Simulation summary

InBAl2Sb4 in Pm; LDA (remark: doubtful; without LO-TO splitting); highest zone-center phonon: 522 cm⁻¹
Ni₄Bi₃Sb in P6̄m2, #187, +1.5% uniaxial deformation along [11̄00]; PET-MAD-S 1.6 (machine-learned potential); volume: 19 Å³ per atom
ZrPtS4 in P2/m, +0.75% biaxial strain in the (100) plane; rev-vdW-DF2; calculated band gap: 0.6 eV
ordered Hf₀.₂₅Zr₀.₇₅C in Pm3̄m, #221; PET-OMat-S (machine-learned potential); formation energy: -0.9 eV per atom
ZnP₄ in P4₁2₁2, #92, +1.2% uniaxial deformation along [100]; MACE-MPA-0 (machine-learned potential); energy relative to the unstrained cell: -1.315 meV/atom; uniaxial stress, positive in tension: 0.430 GPa
Sb2Sr2ZnFe2O8 in I4/mmm; optB88-vdW (remark: doubtful: the average over energy may be far from the value at the Fermi level itself, and can even change the other way); density of states within about 0.4 eV of the Fermi level: 0.305 states/eV per atom; spin polarisation near the Fermi level: -47.36 %
CrMn₂GaN in P4₂/mmc, #131; LDA; density of states within about 0.4 eV of the Fermi level: 1.041 states/eV per atom; spin polarisation near the Fermi level: 4.12 %; largest spin moment on one atom: 0.911 μB; energy relative to the Pmm2 order: 1.021 meV/atom
YNi3Al4O12 in Im-3; PBE+U; lattice constant a: 7.176 Å
BaSrTi₂O₆ in Amm2, #38, +1% uniaxial deformation along [100]; GGA-PBEsol; volume: 12 Å³ per atom
stannite Cu2MnSnS4 in I-42m, -0.75% biaxial strain in the (001) plane; GGA-PBEsol; magnetic moment: 0.6 μB per atom; vs experiment: unstrained Cu2MnSnS4 (I-42m): saturation moment per atom = 0.5875 μB (in a saturating field, 1.4 K, vibrating-sample magnetometry)
Sr2LaRuO6 in R-3, +3% biaxial strain in the (11-20) plane; vdW-DF; largest spin moment on one atom: 1.952 μB
Li₄Rh₂CdPb in R3m, #160; GGA-PBEsol; density of states within about 0.2 eV of the Fermi level: 0.345 states/eV per atom
Li₂O in Pn3̄m, #224; WC; formation energy: -1.7 eV per atom; vs experiment: Li2O (cubic, Fm-3m): formation enthalpy = -597.9 kJ/mol (298.15 K)
BaEuSn2O6 in P4/mmm; PET-OMat-S (machine-learned potential); volume: 14 Å³ per atom
Mn3Fe2Ni5 in P4/mmm; GGA-PBE; volume: 12 Å³ per atom
LuB₃O₆ in C2, #5; GGA-PBE (remark: without LO-TO splitting); highest zone-center phonon: 1473 cm⁻¹